{"compound": "rhombohedral PbCdS2", "space_group": "R3m, no. 160", "method": "DFT-r2SCAN", "theoretical VBM–CBM gap [eV]": 1.37}
{"compound": "tetragonal ordered SrZr0.5Hf0.5O3", "space_group": "P4mm, no. 99", "method": "DFT-PBEsol", "lowest zone-center optical phonon frequency (negative if imaginary) [cm-1]": 49.13}
{"compound": "hexagonal Cr3C2N", "space_group": "P-62m, no. 189", "system": "+1.6% biaxial strain in the (0001) plane", "method": "DFT-PBE", "remark": "doubtful", "mean atomic volume [Å³/atom]": 8.4}
{"compound": "ilmenite-type MnGeO3", "space_group": "R-3", "system": "-2.4% uniaxial strain along [0001]", "method": "DFT-r2SCAN", "mean atomic volume [Å³/atom]": 10.3, "experimental value": "unstrained MnGeO3 (Pbca): volume 12.20 Å³/atom (diffraction)"}